First-principles data

| formula | space group | system | expt. | theory | remark | result |
|---|---|---|---|---|---|---|
| IrCu3 intermetallic | Pmm2, orthorhombic | - | - | revTPSS | - | density of states N(E) averaged over approximately E_F ± 0.2 eV 0.679 states/eV per atom |
| PoSe2 | C2/m, monoclinic | - | - | optB86b-vdW | doubtful: it relaxed to a cell whose proportions differ from the given one's by over 8% | lowest zone-centre optic mode frequency (negative when imaginary) 29.70 cm^-1 |
| K2InScS4 (potassium indium scandium sulfide) | P-3m1, trigonal | - | - | r²SCAN | without LO-TO splitting | highest optical phonon frequency at Γ 354 cm^-1 |
| Pd7Zn intermetallic | I4/mmm, tetragonal | - | - | r²SCAN | - | lowest zone-centre optic mode frequency (negative when imaginary) 94.86 cm^-1 |
| stibnite (Sb2S3) | - | (001) in-plane biaxial strain of +1.5% | unstrained Sb2S3 (Pnma): smallest direct gap = 1.72 eV (single crystal, optical absorption) | HSE06+D3(BJ) | - | calculated direct gap E_g,dir 1.925 eV |
| WMoS3Se | P3m1, trigonal | uniaxially strained by +3.6% along [0001] | - | MGGAC | - | calculated direct gap E_g,dir 1.089 eV |
| In3GaSe2S2 | R3m, rhombohedral | - | - | PET-OMat-S+D3(BJ) (machine-learned potential) | - | formation energy per atom -0.55 eV atom⁻¹ |
| Ba2IrO4 (barium iridium oxide) | I4/mmm, tetragonal | (110) in-plane biaxial strain of +0.5% | - | r²SCAN | - | density of states N(E) averaged over approximately E_F ± 0.2 eV 0.507 states/eV per atom; strain energy 0.519 meV per atom; average of the two in-plane principal stresses (tension taken as positive) 1.050 GPa |
| Ba2SrAu | P4/mmm | - | - | PET-MAD-S 1.6 (machine-learned potential) | - | G_VRH 10.21 GPa; modulus of elasticity (Hill average) 25.63 GPa; elastic stiffness c11 40.21 GPa; elastic stiffness c12 3.54 GPa; elastic stiffness c13 10.03 GPa; elastic stiffness c33 29.42 GPa |
| NaBaLaWO6 | F-43m, cubic | - | - | PBEsol | - | average volume per atom 15.5 Å3/atom |
| LaPd4Cu | Cmmm | - | - | PBEsol | - | longitudinal wave velocity of the polycrystalline aggregate 4.597 km s⁻¹; transverse sound velocity v_t of the polycrystalline aggregate 2.264 km s⁻¹; elastic-constant Debye temperature T_D 292.5 K |
| cadmoselite (CdSe) | - | uniaxially strained by -1% along [1-100] | unstrained CdSe (P63mc): volume = 28.05 Å³/atom (diffraction) | r²SCAN | - | average volume per atom 28.9 Å3/atom |
| TiAl2 intermetallic | P2/m, monoclinic | - | - | WC | - | calculated band gap E_g 0.00 eV |
| MgScTi intermetallic | P4/nmm, tetragonal | in the unit cell of MgScZr | - | HSE06 | - | density of states N(E) averaged over approximately E_F ± 0.2 eV 0.803 states/eV per atom |
| HfZr2TiO8 (hafnium zirconium titanium oxide) | I-42m, tetragonal | (001) in-plane biaxial strain of -1% | - | PBEsol | - | strain energy 3.512 meV per atom; average of the two in-plane principal stresses (tension taken as positive) -5.248 GPa |
| Ge3H12GaN | R3m, rhombohedral | - | - | DD-r2SCANH | - | calculated band gap E_g 7.18 eV |
| Cu2NiSnS4 | I-4 | - | - | PBEsol | - | net magnetic moment μ 0.09 μB/atom |
| AuAgIn4 | P4/mmm | - | - | SevenNet-l3i5 (machine-learned potential) | - | lowest zone-centre optic mode frequency (negative when imaginary) 39.25 cm^-1 |
| RbScTe2 (rubidium scandium telluride) | P-3m1, trigonal | - | - | HSE06 | - | calculated direct gap E_g,dir 1.988 eV |
| La4Pd2Zn2BC | I4/mmm | +2.4% uniaxial strain along [100] | - | PET-MAD-S 1.6 (machine-learned potential) | - | strain energy 1.732 meV per atom; axial stress under uniaxial loading (tensile positive) 0.965 GPa |
| BeMgSi2As4 | I-42m | - | - | PET-OMAD-S (machine-learned potential) | without LO-TO splitting | highest optical phonon frequency at Γ 514 cm^-1 |
| KErS2 | R-3m | - | volume = 25.17 Å³/atom (296 K, diffraction) | HSEsol | not the ground state | average volume per atom 24.8 Å3/atom |
| In2Al3N5 (indium aluminum nitride) | I-4m2, tetragonal | - | - | HSE06 | - | calculated band gap E_g 2.64 eV |
| HfTaNbC2 (hafnium tantalum niobium carbide) | Imm2, orthorhombic | (001) in-plane biaxial strain of +2% | - | HSE06 | - | calculated band gap E_g 0.00 eV |
| TiIrGe | P-6m2 | - | - | PBEsol | - | bulk modulus K 212 GPa |
| tetragonal perovskite PbTiO3 | - | uniaxially strained by +1.5% along [110] | - | HSE06 | - | calculated direct gap E_g,dir 3.545 eV |
| LiZrCu4 intermetallic | F-43m, cubic | - | - | PBEsol | - | Voigt-Reuss-Hill Poisson ratio ν_VRH 0.306; longitudinal wave velocity of the polycrystalline aggregate 5.260 km s⁻¹; transverse sound velocity v_t of the polycrystalline aggregate 2.781 km s⁻¹; elastic-constant Debye temperature T_D 388.2 K |
| Nb3Ni intermetallic | Pm-3n, cubic | - | - | r²SCAN | without LO-TO splitting | highest optical phonon frequency at Γ 293 cm^-1 |
| CuHfO3 (copper hafnium oxide) | R3c, rhombohedral | - | - | PBEsol | - | average volume per atom 11.2 Å3/atom |
| Sn6GeSi3 | R3m, rhombohedral | - | - | r²SCAN | - | formation energy per atom 0.16 eV atom⁻¹ |
| AgIn4AlTe8 (silver indium aluminum telluride) | P-42m, tetragonal | - | - | optB88-vdW | - | formation energy per atom -0.33 eV atom⁻¹ |
| V3Co intermetallic | Pm-3n, cubic | - | - | LDA | - | average volume per atom 11.8 Å3/atom |